When negative charge carriers (e⁻) in Ag2 Se2 Sn1 Te1 [Cmc2_1] is calculated with r2SCAN with spin–orbit coupling (remark: The undoped crystal's own electrons and holes change the coefficient by 10 μV/K or more up to 10¹⁸ per cm³ at 600 K and up to 10¹⁹ at 900 K, and the second set's often at heavier doping and lower temperature too. Those values hang on the gap, and on giving electrons and holes the same relaxation time. r2SCAN usually makes a gap too narrow. HSE06 gives these bands a gap of 0.63 eV), the S (300 K, doping 1e+18 cm⁻³) is -139 μV/K and the S (300 K, doping 1e+19 cm⁻³) is -52 μV/K. When B2 Ru5 Ta3 [P4/mbm] is calculated with r2SCAN with spin–orbit coupling (remark: The undoped crystal's own electrons and holes change the coefficient by 10 μV/K or more up to 10²¹ per cm³ at 300 K, up to 10²¹ at 600 K and up to 10²¹ at 900 K, and the second set's often at heavier doping and lower temperature too. Those values, of which some even have their sign reversed, hang on the overlap, and on giving electrons and holes the same relaxation time. r2SCAN can close a real gap. HSE06 gives these bands no gap), the a-axis Seebeck coefficient α_a (undoped, T = 300 K) is 21 μV/K, the a-axis Seebeck coefficient α_a (undoped, T = 600 K) is 47 μV/K, the a-axis Seebeck coefficient α_a (undoped, T = 900 K) is 63 μV/K, the intrinsic Seebeck coefficient along the c axis at 300 K is -4 μV/K, the intrinsic Seebeck coefficient along the c axis at 600 K is -9 μV/K and the intrinsic Seebeck coefficient along the c axis at 900 K is -13 μV/K. When As2 Bi1 S4 [P1] is calculated with HSE06 with spin–orbit coupling, the undoped Seebeck coefficient α at 900 K (scattering rate ∝ DOS) is -220 μV/K. When Ti2O(PO4)2·2H2O [P-1] is calculated with DFT-r2SCAN, the position of the strongest infrared absorption band is 965 cm⁻¹, the integrated intensity of the strongest infrared absorption band is 3459 km/mol, the infrared intensity sum is 26557 km/mol and the largest ω_LO among the polar modes is 3715 cm⁻¹. Experiment gives MgTi2O2(PO4)2 (P21/c) a band gap of 3.37 eV (powder, diffuse reflectance). We ran DFT-r2SCAN on MgTi2O2(PO4)2 [P21/c] and found that its computed minimum direct band gap is 3.80 eV. When SrNb2O6 [P-31m] is calculated with DFT-r2SCAN, the elastic bulk modulus is 87 GPa. When SrCaF4 [I41/amd] is calculated with DFT-r2SCAN, the Sr phonon band center is 156 cm⁻¹, the Ca phonon band center is 215 cm⁻¹ and the F phonon band center is 260 cm⁻¹. We ran DFT-r2SCAN on Au3 K3 O2 Rb4 [Immm] and found that its minimum K–O interatomic distance is 2.61 Å, its minimum Rb–O interatomic distance is 2.68 Å and its minimum Rb–Au interatomic distance is 3.54 Å.